Simulation summary

Formula, Space group, System, experiment, Theory, Remark, Result
WSeTe, -, "two-dimensional structure, two layers, turned 180°, Te over a hollow", -, DFT-LDA, doubtful, conduction band minimum below the vacuum level 4.7 eV
hexagonal WSeS, #187, 2 + 2 superlattice, -, rev-vdW-DF2, -, hole effective mass (harmonic mean over directions) 0.748 mₑ
rutile WO2, P42/mnm, -, -, r2SCAN meta-GGA, -, N(E) within ~0.4 eV of EF 0.269 states/eV per atom
tetragonal Y2TaNbO8, #115, 1 + 1 superlattice, -, SevenNet-0 (machine-learned potential), -, V/N 15 Å³/atom
ordered GaSe0.5S0.5, -, "two-dimensional structure, two layers, parallel, S over Se", -, rSCAN, -, computed minimum direct band gap 2.361 eV
hexagonal PbMgSe2, #186, -, -, r2SCAN meta-GGA, -, hole effective mass (harmonic mean over directions) 0.561 mₑ
cubic SrTiO3, Pm-3m, -, band gap 3.2 eV (298 K), GW (G0W0@PBE), -, computed Eg 3.4 eV
WS2, -, "sheet, two layers, turned 180°, S over W", -, PBE+D3(BJ), -, lattice parameter a 3.155 Å; ⟨dNN⟩ 2.409 Å; distance between the outermost atomic planes 9.242 Å; spacing d between monolayer centers in the bilayer 6.088 Å
cubic ScNbRu2, #225, -, -, GGA-PBEsol, -, density ρ 9.073 g/cc; ⟨dNN⟩ 2.724 Å; lattice parameter a 6.290 Å; average distance d_avg from Nb to the 8 nearest atoms 2.724 Å
orthorhombic Li2VSeS, #35, 2 + 2 superlattice, -, GGA-PBEsol, -, average distance d_avg from S to the 6 nearest atoms 2.414 Å
orthorhombic ZrTaMo, #65, 1 + 1 superlattice, -, GGA-PBE, -, formation energy 0.1 eV/atom
SnS2, -, "two-dimensional structure, two layers, parallel, S over Sn", -, PBEsol+D3, -, conduction band minimum below the vacuum level 5.5 eV
zinc-blende GaAs, -, -, volume 22.59 Å³/atom (diffraction), GGA-PBEsol, -, V/N 23 Å³/atom
Mg2ZnCdTe4, P-4m2, 1 + 1 superlattice, -, GGA-PBEsol, -, static dielectric constant ε0 10
PbGePAs, Cm, -, -, revPBE+D3(BJ), doubtful, N(E) within ~0.4 eV of EF 0.393 states/eV per atom
Bi2SeTe2, -, "two-dimensional structure, two layers, turned 180°, Te over Te", -, PBE+D3(BJ), -, interlayer binding energy of the bilayer 0.404 J/m²